Simulation summary

Q: What does r²SCAN+rVV10 give for matlockite (PbClF)?
A: The volume is 20.0 Å³ per atom.
In the lab, PbClF (P4/nmm) shows a volume of 20.32 Å³/atom (diffraction).

Task: estimate the r²SCAN+rVV10 result for Bi2MgSnO6 (R3).
Answer: volume 13.1 Å³ per atom

Task: estimate the r²SCAN+rVV10 result for LaAg$_{8}$Te$_{6}$ (R$\bar{3}$).
Answer: volume 26.2 Å³ per atom

Task: estimate the DFT (r2SCAN) result for HfTiAs (I4/mmm).
Answer: volume 17.2 Å³ per atom

Q: What does r²SCAN+rVV10 give for In$_{3}$PSe$_{2}$S (Cm)?
A: The volume is 23.6 Å³ per atom.

Task: estimate the DFT (r2SCAN) result for Sc2SbS (Pnma).
Answer: volume 22.1 Å³ per atom

Q: What does DFT (r2SCAN) give for ZrOsGe (P$\bar{6}$2m)?
A: The volume is 16.6 Å³ per atom.

Task: estimate the DFT (r2SCAN) result for Mg$_{2}$CdS$_{3}$ (Cmc2$_{1}$).
Answer: volume 23.4 Å³ per atom

Task: estimate the DFT (r2SCAN) result for CeRu4Sb12 (Im-3).
Answer: volume 23.9 Å³ per atom

Task: estimate the HSE06+D3 result for Tl2ZrSeS2 (P21/m).
Answer: volume 25.1 Å³ per atom

Q: What does DFT (r2SCAN) give for MnCo$_{4}$Ge$_{6}$ (P$\bar{3}$m1)?
A: The volume is 14.0 Å³ per atom.

Task: estimate the r²SCAN+rVV10 result for AgCuIn2Te2S2 (C2).
Answer: volume 26.7 Å³ per atom

Q: What does optB86b-vdW give for BaCu (P6$_{3}$/mmc)?
A: The volume is 34.2 Å³ per atom.

Task: estimate the DFT (r2SCAN) result for ordered Hf$_{0.5}$Zr$_{2.5}$Si$_{2}$ (P4/m).
Answer: volume 18.6 Å³ per atom

Task: estimate the r²SCANh result for Ga16PN15 (Im-3m).
Answer: volume 9.7 Å³ per atom

Q: What does DFT (r2SCAN) give for Cu$_{2}$GeTe$_{3}$ (Imm2)?
A: The volume is 26.8 Å³ per atom.

Task: estimate the HSE06+D3 result for GeAsTe3 (P21/m).
Answer: volume 26.5 Å³ per atom

Task: estimate the DFT (PBEsol) result for Sr$_{3}$Cu$_{8}$Sn$_{4}$ (P6$_{3}$mc).
Answer: volume 19.0 Å³ per atom

Q: What does DFT (PBEsol) give for RhAs (Pnma)?
A: The volume is 15.3 Å³ per atom.
Measurements on it find a volume of 15.09 Å³/atom (diffraction).

Q: What does DFT (r2SCAN) give for ZrCuSiAs (P4/nmm)?
A: The volume is 16.1 Å³ per atom.

Task: estimate the DFT (r2SCAN) result for Cu$_{2}$MgSiSe$_{4}$ (I$\bar{4}$2m).
Answer: volume 21.9 Å³ per atom
Measurements on Cu2MgSiSe4 (Pmn21) find a volume of 21.98 Å³/atom (293 K, diffraction).

Q: What does HSE06+D3 give for Mn(NO3)2 (Pa-3)?
A: The volume is 12.4 Å³ per atom.
Experimentally, it has a volume of 11.85 Å³/atom (diffraction).

Task: estimate the hybrid DFT (HSE06) result for BaEuZr2O6 (P4/mmm).
Answer: volume 14.4 Å³ per atom

Task: estimate the r²SCAN+rVV10 result for K2DyCl5 (Pnma).
Answer: volume 25.8 Å³ per atom

Q: What does DFT (r2SCAN) give for Cu$_{3}$AsSe$_{4}$ (Pmn2$_{1}$)?
A: The volume is 21.3 Å³ per atom.

Q: What does r²SCAN+rVV10 give for TlHoSe$_{2}$ (R$\bar{3}$m)?
A: The volume is 28.1 Å³ per atom.

Q: What does DFT (r2SCAN) give for MgRh7 (Fm-3m)?
A: The volume is 13.9 Å³ per atom.

Q: What does DFT (r2SCAN) give for Sc$_{2}$PtSi$_{3}$ (P2$_{1}$/m)?
A: The volume is 16.2 Å³ per atom.

Task: estimate the r²SCAN+rVV10 result for RbScS$_{2}$ (R$\bar{3}$m).
Answer: volume 24.0 Å³ per atom
When RbScS2 (R-3m) is measured, the volume is 23.98 Å³/atom (293 K, diffraction).

Q: What does DFT (r2SCAN) give for CrFe11Si4 (P4mm)?
A: The volume is 11.2 Å³ per atom.

Q: What does DFT (r2SCAN) give for Hf5Te (C2/m)?
A: The volume is 22.1 Å³ per atom.

Task: estimate the DFT (r2SCAN) result for La$_{2}$Rh$_{4}$SnSb$_{3}$ (P4mm).
Answer: volume 21.9 Å³ per atom